With DFT-r2SCAN, we obtain for trigonal VTi₁₁Si₆ [P3̄1m] a calculated density of 4.65 g/cc, a signed distance to the hull of all other phases (positive above) of 79 meV per atom, a cohesive energy (E_coh) of 5.31 eV/atom and a density of states at the Fermi level of 0.32 per eV per atom.
Calculations on rhombohedral NdKTe₂ [R3̄m] with DFT-HSE06 (remark: 4f moments left out) yield a magnetization M of 0.0 μB/atom.
Calculations on trigonal YLiTe₂ [P3̄m1] with DFT-r2SCAN yield a magnetization M of 0.0 μB/atom.
Calculations on rhombohedral GdNaO₂ [R3̄m] with an estimate of Ce³⁺'s light (PBEsol ΔSCF and a learned potential's force constants, scaled to measurement) yield an estimated Ce³⁺ 5d→4f emission energy of 2.66 eV.
Calculations on monoclinic MoGd₂O₆ with DFT-r2SCAN (remark: the magnetic order is undecided) yield a maximum local magnetic moment of 6.85 μ_B, a μ_0M of 0.00 T and a magnetic energy difference ΔE = E_other − E_FM (lowest-energy other order) of -2 meV per magnetic atom.
Calculations on trigonal AgTi₂C [P3̄m1] with DFT-r2SCAN yield a calculated density of 6.30 g/cc, a signed distance to the hull of all other phases (positive above) of 31 meV per atom, a cohesive energy (E_coh) of 5.51 eV/atom and a density of states at the Fermi level of 0.41 per eV per atom.
With DFT-r2SCAN, we obtain for cubic PbNi₄Ta [F4̄3m] a maximum local magnetic moment of 0.33 μ_B, a μ_0M of 0.17 T, an absolute DOS spin polarization at E_F of 36 % and a magnetic energy difference ΔE = E_other − E_FM (lowest-energy other order) of 18 meV per magnetic atom.
With r2SCAN+rVV10, we obtain for the (0 0 1) surface of orthorhombic lithium metagallate [Pnma] an ionization potential (IP) of 6.3 eV.